First-principles data

| Compound | Space group | Case | Theory | Average volume per atom [Å3/atom] | expt. |
|---|---|---|---|---|---|
| SnHf₂SiO₈ | Imm2 | - | GGA-PBEsol | 11.3 | - |
| Ni₆Pd | R3̄m | - | r2SCAN meta-GGA | 11.3 | - |
| Cu₁₁Co | C2/m | +3% (010) biaxial strain | GGA-PBEsol | 11.6 | - |
| GaInPAs | Cm | +2% axial strain in the [001] direction | r2SCAN meta-GGA | 24.5 | - |
| BiInRb₂Br₆ | Fm3̄m | - | PET-OMat-S (machine-learned potential) | 42.6 | - |
| Ga₃Zn₄CuY₂ | P4̄m2 | +2% (100) biaxial strain | r2SCAN+SOC | 18.0 | - |
| Mo₆BaKTe₆ | P6̄ | - | GGA-PBEsol | 25.4 | - |
| GeAsSe | Pnna | +2.25% (001) biaxial strain | rev-vdW-DF2 | 26.2 | unstrained GeAsSe (Pnna): volume = 24.94 Å³/atom (diffraction) |
| Sn3Si4C3 | R3m | - | GGA-PBEsol | 17.6 | - |
| As₂TeO₆ | Aea2 | - | GGA-PBEsol | 13.3 | - |
| Nb4InGaC2 | P-6m2 | -1.6% biaxial strain in the (0001) plane | PET-MAD-S 1.6 (machine-learned potential) | 14.9 | - |
| B-Nb2O5 | C2/c | - | PET-OMAD-S (machine-learned potential) | 12.0 | volume = 11.91 Å³/atom (diffraction) |